Calculated properties

Task: estimate the DFT (PBEsol) result for ordered CdSe0.5Te0.5 (space group P3m1, No. 156) (-0.8% biaxial strain in the (0001) plane) (remark: without LO-TO splitting).
Answer: highest Γ-point phonon frequency 178 cm⁻¹

Q: What does PET-OMat-S (machine-learned potential) give for NiAgCu2 (space group R-3m, No. 166) (remark: without LO-TO splitting)?
A: The highest Γ-point phonon frequency is 264 cm⁻¹.

Task: estimate the MACE-MPA-0 (machine-learned potential) result for a sheet of cadmium oxide (CdO) (remark: without LO-TO splitting).
Answer: highest Γ-point phonon frequency 343 cm⁻¹

Q: What does SevenNet-0 (machine-learned potential) give for Ti2Pd2GeSi (space group Pmn21) (remark: without LO-TO splitting)?
A: The highest Γ-point phonon frequency is 330 cm⁻¹.

Q: What does DFT (PBEsol) give for sodium thioarsenite (Na3AsS3) (space group R3c, No. 161) (remark: without LO-TO splitting)?
A: The highest Γ-point phonon frequency is 356 cm⁻¹.

Task: estimate the DFT (PBEsol) result for a sheet of TaSe2 (+0.75% uniaxial strain along a shortest lattice vector) (remark: without LO-TO splitting).
Answer: highest Γ-point phonon frequency 258 cm⁻¹

Q: What does DFT (r2SCAN) give for La2CH2 (space group I-4m2) (remark: without LO-TO splitting)?
A: The highest Γ-point phonon frequency is 1223 cm⁻¹.

Task: estimate the PET-MAD-S 1.6 (machine-learned potential) result for Nb7Mo (space group Pm-3, No. 200) (remark: without LO-TO splitting).
Answer: highest Γ-point phonon frequency 237 cm⁻¹

Q: What does DFT (PBEsol) give for Ca2SnZrO6 (space group Fm-3m, No. 225) (at 5 GPa) (remark: without LO-TO splitting)?
A: The highest Γ-point phonon frequency is 907 cm⁻¹.

Task: estimate the rSCAN result for a sheet of platinum disulfide (PtS2) (remark: without LO-TO splitting).
Answer: highest Γ-point phonon frequency 337 cm⁻¹

Task: estimate the DFT (r2SCAN) result for TiCo (space group Pm-3m, No. 221) (remark: without LO-TO splitting).
Answer: highest Γ-point phonon frequency 244 cm⁻¹

Task: estimate the DFT (PBEsol) result for ordered Sn0.0625Si0.4375Ge0.5 (space group P-4m2, No. 115) (remark: without LO-TO splitting).
Answer: highest Γ-point phonon frequency 402 cm⁻¹

Task: estimate the MACE-MPA-0 (machine-learned potential) result for MgY2Te4 (space group P-6m2) (+1% biaxial strain in the (0001) plane) (remark: without LO-TO splitting).
Answer: highest Γ-point phonon frequency 256 cm⁻¹

Task: estimate the DFT (PBEsol) result for tetragonal hafnium oxide (-1.2% biaxial strain in the (100) plane) (remark: without LO-TO splitting).
Answer: highest Γ-point phonon frequency 682 cm⁻¹
In the lab, unstrained HfO2 (P21/c) shows a highest zone-centre phonon of 773 cm⁻¹ (Raman scattering).

Q: What does DFT-LDA give for a sheet of ordered GaSe0.5S0.5 (remark: without LO-TO splitting)?
A: The highest Γ-point phonon frequency is 346 cm⁻¹.

Task: estimate the EAM (force field) result for dhcp aluminum (+1.5% shear strain between [1-100] and [11-20]) (remark: without LO-TO splitting).
Answer: highest Γ-point phonon frequency 303 cm⁻¹